First-principles data

We ran mBEEF on VWRhAu [Pmmm, No. 47] and found that its E_f is -0.12 eV atom⁻¹.
We ran GGA-PBEsol on black orthorhombic CsPbI3 (+1% biaxial strain in the (001) plane) and found that its volume per atom is 44.3 Å³ per atom. As measured, unstrained CsPbI3 (Pnma) has a volume of 44.51 Å³/atom (295 K, diffraction).
When K3H2F [P-3m1, No. 164] is calculated with TASK, the conduction-band effective mass is 0.72 m₀.
When WMo3Te8 [Imm2] is calculated with SOGGA (remark: doubtful: it includes the strain energy of another functional's geometry), the E_f is -0.24 eV atom⁻¹.
When GeTe2 [Pbcn, No. 60] is calculated with GGA-PBEsol, the volume per atom is 28.8 Å³ per atom.
We ran r²SCAN on TaMoPt6 [P-6m2, No. 187] and found that its E_f is -0.50 eV atom⁻¹.
When V2Al [Cmcm, No. 63] (+1% biaxial strain in the (010) plane) is calculated with r²SCAN, the first-shell V bond distance (max.) is 3.128 Å and the strain perpendicular to the (010) plane is -1.321 %.
When mohite (Cu2SnS3) (+0.5% uniaxial strain along [001]) is calculated with GGA-PBEsol, the cell parameter a is 6.596 Å, the lattice constant b is 11.39 Å, the unit cell dimension c is 6.649 Å, the density ρ is 4.838 g/cc, the average distance from each atom to its closest neighbor is 2.295 Å and the shortest S–neighbor distance in the first coordination shell is 2.265 Å. When Cu2SnS3 (Cc) is measured, a = 6.66, b = 11.54, c = 6.66 Å (powder, XRD, on the paper's own axes). When unstrained Cu2SnS3 (monoclinic, Cc) is measured, the density is 4.708 g/cm³ (single crystal, X-ray density).
We ran HSE on Cs2NaInBr4 [P2/m, No. 10] (on the lattice of Cs2NaInI4) and found that its theoretical energy gap is 3.94 eV.
We ran MS-B86bl on Ni7Al [I4/mmm, No. 139] (+1.5% biaxial strain in the (100) plane, other dimensions held) and found that its density of states within about 0.2 eV of the Fermi energy is 0.943 states/eV per atom, its spin polarisation of the electronic states near the Fermi level is -54.12 % and its largest atomic spin magnetic moment is 0.709 Bohr magnetons.
When Nb2TiMo2 [I4/mmm, No. 139] is calculated with HSE, the theoretical energy gap is 0.00 eV.
When double perovskite Cs2NaYI6 [Fm-3m, No. 225] is calculated with GLLB-SC, the theoretical smallest valence-to-conduction band gap at the same k-point is 5.555 eV. As measured, Cs2NaYI6 (P21/c) has an optical gap of 3.65 eV (powder, diffuse reflectance).
We ran GGA-PBEsol on MgAl2O4 spinel [Fd-3m, No. 227] (-3% uniaxial strain along [111]) and found that its energy difference ΔE with respect to the unstrained lattice is 9.606 meV atom⁻¹ and its axial stress under uniaxial loading (tensile positive) is -10.46 GPa.
When HfRuIrAl [F-43m, No. 216] (+2% uniaxial strain along [111], other dimensions held) is calculated with vdW-DF2, the energy difference ΔE with respect to the unstrained lattice is 5.678 meV atom⁻¹ and the axial stress under uniaxial loading (tensile positive) is 5.576 GPa.
We ran LDA on TaTi3C4 [Pm-3m, No. 221] (remark: doubtful: it includes the strain energy of another functional's geometry) and found that its E_f is -0.96 eV atom⁻¹.
We ran r2SCAN+SOC on HfPdCuSi2 [I-4m2, No. 119] and found that its volume per atom is 14.8 Å³ per atom.